Calculations on a V(Se)^0 center (site 1 of 3) in rhombohedral Mg4TeSe3 [#160] (biaxial ε_∥ = -3%, (0001) plane in the ordered lattice's basis, cell size 32 atoms, μ_i at pure-element values) with DFT-r2SCAN (remark: doubtful: it includes the strain energy of another functional's geometry) yield an E_f of 4.70 eV.
With DFT-PBE, we obtain for an O(N) center (next to 3 Mo and 3 W) in trigonal TaW2Mo2N5 [#156] (sublattice concentration 1/20) a unit cell dimension a of 2.896 angstrom, a cell parameter along the c axis of 14.47 angstrom, an average distance from the impurity site to the 6 nearest atoms of 2.337 angstrom and a relative change in volume per atom of 0.930 %.
With EAM (force field), we obtain for tetragonal AlCu [#123] a volume per atom of 12.6 Å³/atom. Measurements on AlCu (C2/m) find a volume of 14.03 Å³/atom (diffraction).
Calculations on a (110)-oriented surface of tetragonal CdSiBi2 [#122] (6.9 Å thick film) with HSEsol yield a calculated direct band gap of 0.367 eV.